Computed values

* Cd1 Cu2 Se3 Si1 Te1 (space group Cm, #8), under 0.5 GPa pressure: DFT-PBEsol volume 23 Å3/atom
* Al1 As2 In3 Sb2 (space group P-4m2, #115), [100] axis strained uniaxially by +2.4%: DFT-PBEsol volume 30 Å3/atom
* Ti3SnN (space group Cmcm): N12 volume 15 Å3/atom
* Cd2 Mg2 S1 Se2 Te1 (space group Amm2, #38): PET-OMat-S (machine-learned potential) volume 29 Å3/atom
* Ag3 Cu1 Li1 Zn4 (space group Imm2, #44), biaxially strained by +0.5% in the (010) plane: hybrid DFT (HSE06) volume 15 Å3/atom
* ordered MgIn0.75Ga0.25 (space group P4/mmm, #123): TPSS volume 22 Å3/atom
* Al1 Ga1 Pt2 Rh1 (space group Cmmm, #65), biaxially strained by +2.4% in the (100) plane: DFT-PBEsol volume 15 Å3/atom
* Hg3 Mg1 Se2 Te2 (space group Cmm2, #35): WC volume 32 Å3/atom
* RhCo5Ni4 (space group P3m1): DFT-PBEsol volume 11 Å3/atom
* Cd1 Pd3 (space group Pm-3m, #221): WC volume 15 Å3/atom
* Al2 Ge1 S1 (space group I-42d, #122), under 4 GPa pressure: DFT (r2SCAN) volume 21 Å3/atom
* Ba1 Cu2 Ge1 Sn1 (space group I4mm, #107), biaxially strained by -1.2% in the (001) plane: DFT (r2SCAN) volume 22 Å3/atom
* cotunnite HfO2 (space group Pnma): hybrid DFT (HSE06) volume 10 Å3/atom; vs lab value: HfO2 (P21/c): volume = 11.53 Å³/atom (diffraction)
* Cu4 Pt3 (space group R3m, #160), biaxially strained by -1.5% in the (10-10) plane: DFT-PBEsol volume 13 Å3/atom
* C1 F2 O1 S1 (space group P21/c, #14): HSE06+D3 volume 16 Å3/atom
* Co4 Ga3 V1 (space group I4/mmm, #139): PET-OMat-S (machine-learned potential) volume 12 Å3/atom
* Ga1 Ni1 Ti1 (space group P-62m, #189): PET-MAD-S 1.6 (machine-learned potential) volume 14 Å3/atom; vs lab value: volume = 14.08 Å³/atom (diffraction)
* CsNaOsO4 (space group I-4), +1% uniaxial strain along [001]: DFT (r2SCAN) volume 23 Å3/atom
* Cl1 Mo1 O3 Rb1 (space group P21/m, #11): DFT-PBEsol (remark: doubtful: it relaxed to a cell whose proportions differ from the given one's by over 8%) volume 23 Å3/atom
* Ni1 Pt3 (space group P4/mmm, #123), [001] axis strained uniaxially by -0.8%: MS-B86bl volume 14 Å3/atom
* cesium hexafluororhenate(IV) (space group P-3m1, #164): DFT (r2SCAN) volume 19 Å3/atom
* Al1 Co2 Rh2 Ti2 Zn1 (space group Fmm2, #42): DFT (r2SCAN) volume 13 Å3/atom
* Fe1 Ir4 (space group R-3m, #166): DFT-PBEsol (remark: doubtful: two programs disagree under PBEsol) volume 14 Å3/atom
* Fe1 Ni1 Pt6 (space group P4/mmm, #123), biaxially strained by +1% in the (001) plane: DFT-PBEsol volume 14 Å3/atom